Calculated properties

| Crystal | Symmetry | Case | lab value | Functional | Remark | Result |
|---|---|---|---|---|---|---|
| trigonal KLiCdO2 | P3m1, #156 | - | - | AFQMC | - | cohesive energy of the solid 3.317 eV per atom |
| tetragonal Mg2AuAg | P4/mmm, #123 | - | - | HISS+SOC | - | DOS within ~0.2 eV of E_F 0.245 states/eV per atom; mean magnitude of the group velocity on the Fermi surface 12.79 10⁵ m/s |
| monoclinic La4S2TeSeH4 | C2/m, #12 | - | - | PET-OMAD-S (machine-learned potential) | - | polycrystalline shear wave velocity 2.407 km/s; Θ_D (elastic) 299.3 K |
| monoclinic ordered AlSb0.6As0.4 | Cm, #8 | (001)-plane biaxial strain: +0.75% | - | BEEF-vdW | - | E_strained − E_unstrained 0.957 meV atom⁻¹; mean in-plane stress σ_∥ (positive = tensile) 0.745 GPa |
| TaAu | Pmmn | - | - | PBEsol | - | lowest optical-branch frequency at the BZ center (negative for an imaginary mode) 103.7 1/cm; EPC constant λ 0.366; mean free path of electrons at 300 K 7.440 nm |
| tetragonal KCuC2 | P4_2/mmc, #131 | - | volume 22.92 Å³/atom (diffraction) | PBEsol | - | V/N 22 Å^3/atom |
| orthorhombic ordered Hf0.75Ti0.25C | Pmmm, #47 | - | - | r2SCAN | - | computed band gap E_g 0.0 eV |
| orthorhombic YNi4Si | Cmmm, #65 | - | - | r2SCAN | - | V/N 13 Å^3/atom |
| trigonal ReMoSSe3 | P3m1, #156 | - | - | r²SCAN+D3(BJ) | - | V/N 19 Å^3/atom |
| cubic TiAlCo4 | F-43m, #216 | - | - | PBEsol | - | spin polarisation in the vicinity of the Fermi level -28.86 %; isotropic shear modulus μ (Hill approximation) 103.9 GPa; aggregate Young's modulus Y (VRH) 260.7 GPa; elastic constant C11 280.1 GPa; elastic constant C12 125.3 GPa; elastic constant C44 126.6 GPa |
| tetragonal LiAlSiO4 | I-4, #82 | - | - | PBEsol | - | elastic constant C33 107.2 GPa; elastic constant C44 56.42 GPa; ν (Hill average) 0.247; longitudinal acoustic velocity (polycrystalline average) 6.752 km/s; polycrystalline shear wave velocity 3.914 km/s; Θ_D (elastic) 571.4 K |
| orthorhombic YAlO3 | Imma, #74 | under uniaxial strain of -3% in the [100] direction | unstrained YAlO3 (orthorhombic distorted perovskite (Pbnm), Pnma): electronic permittivity 3.7 (single crystal, along c, 300 K, spectroscopic ellipsometry); unstrained YAlO3 (perovskite): refractive index 1.94 (emission peak 347 nm) | AM05 | - | average high-frequency dielectric constant 4.263; direction-averaged n(0) 2.065 |
| trigonal Rh3Ge2 | P-3m1, #164 | - | - | GAM | - | formation enthalpy -0.6 eV per atom |
| wurtzite MgTe | - | - | - | BLYP | doubtful: it includes the strain energy of another functional's geometry | energy relative to the R3m phase 0.41 meV atom⁻¹ |
| Al2GeTe | I-42d | - | - | r2SCAN | without LO-TO splitting | highest Γ-point phonon frequency 387 1/cm |
| orthorhombic Ti3VW2Rh3Ga3 | Imm2, #44 | - | - | HSE06 | not the ground state | V/N 15 Å^3/atom |
| Fr2Rb2Cu3AgTe4 | Cm | - | - | HSE06 | - | average distance between Ag and its 3 nearest neighbours 2.739 Å; average distance between Cu and its 3 nearest neighbours 2.637 Å |
| orthorhombic Ca2BiSb2 | Immm, #71 | - | - | r2SCAN | without LO-TO splitting | highest Γ-point phonon frequency 180 1/cm |
| rhombohedral CaSnSe2 | R-3m, #166 | - | - | LDA | - | lowest optical-branch frequency at the BZ center (negative for an imaginary mode) 78.02 1/cm |
| monoclinic Cu2In | C2/c, #15 | - | - | MS0 | - | DOS within ~0.4 eV of E_F 0.271 states/eV per atom |
| Ba2MgInZn2Ga4 | C222 | -1.5% biaxial strain in the (001) plane | - | PBEsol | doubtful | DOS within ~0.2 eV of E_F 0.422 states/eV per atom |
| hexagonal Li3Ru | P6_3/mmc, #194 | - | - | r2SCAN | doubtful | formation enthalpy 0.4 eV per atom |
| orthorhombic In5PAs3Sb | Imm2, #44 | - | - | PET-MAD-S 1.6+D3(BJ) (machine-learned potential) | - | Θ_D (elastic) 228.0 K |
| monoclinic PbSi4GeC4 | Cm, #8 | - | - | optB88-vdW | - | DOS within ~0.2 eV of E_F 0.114 states/eV per atom |
| monoclinic ordered Hf0.25Zr0.75O2 | P2/m, #10 | - | - | r2SCAN | doubtful | electron effective mass m* 0.87 m0 |
| cubic HfCo3 | Pm-3m, #221 | constrained to the HfIr3 lattice | - | PBEsol | - | DOS within ~0.2 eV of E_F 1.348 states/eV per atom; mean magnitude of the group velocity on the Fermi surface 1.976 10⁵ m/s; spin polarisation in the vicinity of the Fermi level -93.60 %; highest spin magnetic moment among all atomic sites 1.100 Bohr magnetons |
| cubic PtAg3 | Pm-3m, #221 | (111)-plane biaxial strain: +1% | - | PET-OMAD-S (machine-learned potential) | - | lowest optical-branch frequency at the BZ center (negative for an imaginary mode) 109.2 1/cm |
| hexagonal MgZrAu2 | P6_3/mmc, #194 | - | - | PET-MAD-S 1.6 (machine-learned potential) | without LO-TO splitting | highest Γ-point phonon frequency 292 1/cm |
| monoclinic Al4N3P | Pm, #6 | (001)-plane biaxial strain: +3% | - | HSE06 | - | cell parameter a 5.445 Å; lattice parameter b 3.372 Å; c 5.637 Å; mass per unit volume 2.903 g/cc; mean nearest-neighbor separation 1.967 Å; min. Al–1NN distance 1.866 Å |
| C15 TaCr2 | - | - | a = 6.961 Å (MgCu2 type (C15), low-temperature form, X-ray diffraction); TaCr2 (C14, P63/mmc): density 11.2 g/cm³ | r2SCAN | - | mass per unit volume 11.61 g/cc; mean nearest-neighbor separation 2.573 Å; cell parameter a 6.883 Å; average distance from the Ta site to its 16 nearest neighbors 2.885 Å |
| orthorhombic CoB | Pnma, #62 | (010)-plane biaxial strain: +1.5% | - | HSE06 | without LO-TO splitting | highest Γ-point phonon frequency 751 1/cm |
| rhombohedral LiCaRuGa3 | R3m, #160 | (0001)-plane biaxial strain: +1.5% | - | r2SCAN | - | V/N 18 Å^3/atom |